Calculated properties

## AlGa2N3 in P3m1, #156, pressure: 10 GPa
GGA-PBEsol results
volume: 10.6 Å³/atom

## CrB-type zirconium monosilicide, uniaxial [010] strain of +2.4%
r2SCAN meta-GGA results
volume: 17.9 Å³/atom
lab value: unstrained ZrSi (Cmcm): volume 17.49 Å³/atom (diffraction)

## CoMnNiTl in F-43m, #216
PET-OMat-S (machine-learned potential) results
volume: 14.2 Å³/atom

## Bi2Cr3 in R-3m, #166
r2SCAN meta-GGA results
volume: 18.5 Å³/atom

## Bi2Ga3InP2 in Pm, #6
PET-OMat-S (machine-learned potential) results
volume: 27.9 Å³/atom

## Sr2SnSi2 in P2/m
GGA-PBEsol results
volume: 26.0 Å³/atom

## Fr2I6MgZn in P-3m1, #164
r2SCAN+SOC results
volume: 42.0 Å³/atom

## γ-trisilicon tetranitride in Fd-3m, #227
MACE-MPA-0 (machine-learned potential) results
volume: 8.5 Å³/atom
lab value: Si3N4 (P63/m): volume 10.39 Å³/atom (200 K, diffraction)

## Mg2SSe in R-3m, #166, pressure: 10 GPa
WC results
volume: 16.9 Å³/atom

## Lu2Zr2Se7 in Fd-3m
HSE06 hybrid DFT results
volume: 26.6 Å³/atom

## AgCuF6 in P312, #149
r2SCAN+D4 results
volume: 11.7 Å³/atom

## SrHfV2O8 in C2/m
r2SCAN meta-GGA results
volume: 15.3 Å³/atom